First-principles data

Ca<sub>2</sub>CdSb<sub>2</sub> (Pnma) by HSE06 → lattice parameter a 7.368 angstrom, unit-cell edge length b 4.622 angstrom, lattice parameter c 17.64 angstrom, ρ<sub>calc</sub> 4.820 g/cm3, mean NN distance 2.989 angstrom, shortest nearest-neighbor distance 2.845 angstrom [experiment: a = 7.254, b = 4.603, c = 17.521 Å (120 K, diffraction, on the paper's own axes)]
Ti<sub>3</sub>Ir<sub>2</sub>PdZnIn<sub>2</sub> (Amm2) by HSE06 → calculated bandgap energy 0.00 eV
Hf<sub>2</sub>Zr<sub>2</sub>NbN<sub>5</sub> (010) (Imm2), 9.0 Å film by HSE06 → calculated bandgap energy 0.00 eV
BaZn<sub>2</sub>Bi<sub>2</sub> (100) (I4/mmm), 5.0 Å film by r²SCAN → mean NN distance 2.896 angstrom, height difference between the highest and lowest nuclei in the film 2.935 angstrom, shortest nearest-neighbor distance 2.573 angstrom
Ti<sub>2</sub>Ru<sub>3</sub>Ga (10-10) (P-3m1), 7.4 Å film by HSE06 → calculated bandgap energy 0.00 eV
YAu<sub>4</sub>Sn (P4/mmm), neutral Sn vacancy, 24-atom cell, from the pure elements by PET-OMat-S (machine-learned potential) → energy of formation 1.18 eV
CaMg2Cu2 (Cmc21), (110) surface, 8.1 Å film by HLE17 → E<sub>vac</sub> − E<sub>F</sub> 3.87 eV
In<sub>3</sub>Te<sub>4</sub> (P-43m), In-site Pb, 1 in 12 by OFR2 → energy of substitution -0.14 eV
Li2TiO3 (C2/c), (010) surface, 4.3 Å film by r²SCAN → electron affinity χ 3.68 eV
rhombohedral BiAlO3 (R3c), Te substituting for Al, 1 in 8 by HSE06 → energy of substitution 9.90 eV
AlSiTe (R-3m), 2D form, 1 layer by HSE06 → ionization potential (IP) 5.35 eV
Pd2MgAl (P4/mmm) by optB88-vdW → DOS near E<sub>F</sub> (about ±0.4 eV) 0.357 states/eV per atom
Zn<sub>2</sub>SnSiAs<sub>4</sub> (I-42m) by r²SCAN+rVV10 → calculated largest energy gap near the Fermi level 0.392 eV, calculated energy gap between occupied and unoccupied states 0.392 eV
zircon-type dysprosium vanadate by r²SCAN → V/N 13.3 A^3/atom [experiment: volume 13.34 Å³/atom (diffraction)]
InGaTe<sub>3</sub> (P1), neutral In vacancy, 30-atom cell, from the pure elements by mBEEF (remark: doubtful: it includes the strain energy of another functional's geometry) → energy of formation 1.78 eV
ScZr<sub>4</sub>Co<sub>5</sub> (P4/mmm) by MACE-MPA-0 (machine-learned potential) → formation enthalpy -0.31 eV/atom
Ti<sub>6</sub>O (Cmmm) by PET-MAD-S 1.6 (machine-learned potential) → V/N 15.1 A^3/atom [experiment: Ti6O (P-31m): volume 15.43 Å³/atom (diffraction)]
Cu2As2ClF9 (P1), close pair by r²SCANh (remark: not the ground state; doubtful) → calculated largest energy gap near the Fermi level 2.975 eV
CoPd<sub>2</sub>Pt<sub>2</sub>Ni<sub>4</sub> (Imm2) by PET-OMat-S (machine-learned potential) → K<sub>0</sub> 185 GPa
Fe<sub>2</sub>Co<sub>3</sub>Ni<sub>2</sub>, (100) thin film, about 8 Å thick (on the ordered crystal's own axes), with Mn for the outermost Fe by N12 → E<sub>vac</sub> − E<sub>F</sub> 3.60 eV
ScZn<sub>2</sub>Ge (P4/mmm), Ge-site Si, 1 in 8 by r²SCAN → lattice parameter a 3.939 angstrom, lattice parameter c 4.185 angstrom, average distance from the dopant site to its 12 nearest neighbors 2.821 angstrom, ΔV/V (per-atom volumes) -0.495 %
ZrNb<sub>2</sub>N<sub>3</sub> (P-6m2), N-site C (site 1 of 3), 1 in 24 by SevenNet-l3i5 (machine-learned potential) → energy of substitution 1.42 eV
CeFe4B4 (cerium iron boride) (P4_2/n), osmium on the iron site, 6.25% Os doping by r²SCAN → calculated energy gap between occupied and unoccupied states 0.134 eV
niobium monosulfide (P3m1), Nb-site Cr, 1 in 18 by HSEsol → DOS near E<sub>F</sub> (about ±0.4 eV) 0.442 states/eV per atom, spin polarisation near the Fermi level -3.49 %, M<sub>tot</sub> per cell 3.69 μB, maximum local spin moment 3.622 μB